First-principles data

When the (010) surface of HfMoSi in Pnma (6.9 Å film) is calculated with PBE (remark: doubtful: it includes the strain energy of another functional's geometry), the surface energy is 2.66 J/m2.
We ran HSE06@PBE on a (110) film of LiZnP (about 14 Å thick) and found that its calculated band gap is 1.87 eV.
We ran LDA on a neutral vanadium antisite on the gallium site in rhombohedral GaVC2 in R3m (relative to the pure elements, supercell of 28 atoms) (remark: doubtful: it includes the strain energy of another functional's geometry) and found that its defect formation energy is -0.59 eV.
We ran LDA on the (110) surface of monoclinic TiAl4 in C2/m (9.0 Å slab) and found that its density of states within about 0.2 eV of the Fermi level is 0.636 states/eV per atom.
When hexagonal Mg2AlB6 in P6/mmm is calculated with PBE, the density of states within about 0.4 eV of the Fermi level is 0.155 states/eV per atom.
We ran LDA on an atomically thin sheet of orthorhombic ZrTi3N4Cl4 in Cmm2 (number of layers: 1) and found that its calculated band gap is 0.75 eV.
We ran PBE+D3(BJ) on an atomically thin sheet of trigonal YMoSe3 in P3m1 (thickness of 2 layers) and found that its cleavage energy is 0.53 J/m2.
When iron incorporated on the platinum sublattice (Fe_Pt) in trigonal Pt3TeSe5 in P31m (substituted fraction x = 1/9) is calculated with GFN1-xTB (tight binding), the density of states within about 0.4 eV of the Fermi level is 0.374 states/eV per atom.
When carbon incorporated on the nitrogen sublattice (C_N) (next to 1 In, 3 Sc and 2 Y) in tetragonal YSc2InN4 in I-4m2 (substituted fraction x = 1/16) is calculated with PET-OMat-S (machine-learned potential), the substitution energy is 3.45 eV.
When MgZnI4 in P2/m is calculated with PET-OMAD-S+D3(BJ) (machine-learned potential) (remark: without LO-TO splitting), the top optical phonon is 256 cm-1.
When the (110) surface of cubic Na2Te in Fm-3m (10.4 Å slab) is calculated with PBE, the ionization energy is 4.67 eV.
When the (110) surface of ZrTi3VN5 in I4mm (6.5 Å film) is calculated with HSE03, the net moment is 0.17 μB/atom.
We ran HSE06+D3(BJ) on rhombohedral La4Ti3O12 in R-3 and found that its calculated widest gap near the Fermi level is 4.530 eV and its calculated gap between filled and empty levels is 4.530 eV. Measurements on La4Ti3O12 (R-3) find a band gap of 3.95 eV (powder, diffuse reflectance onset).
When rhombohedral Be3CdS2Te2 in R3m is calculated with PBEsol+D3(BJ), the calculated widest gap near the Fermi level is 1.298 eV and the calculated gap between filled and empty levels is 1.298 eV.
We ran RPBE on a neutral vanadium vacancy (Vac_V) in cubic Ti2VPt in Fm-3m (relative to the pure elements, supercell of 32 atoms) (remark: doubtful: it includes the strain energy of another functional's geometry) and found that its defect formation energy is 0.10 eV.
When a neutral fluorine self-interstitial (F_i) in tetragonal Ca3PbF8 in P4/mmm (24-atom supercell) is calculated with HSE06@PBE, the calculated widest gap near the Fermi level is 4.875 eV, the calculated gap between filled and empty levels is 1.052 eV, the net spin moment of the cell is 0.988 μB and the largest spin moment on one atom is 0.282 μB.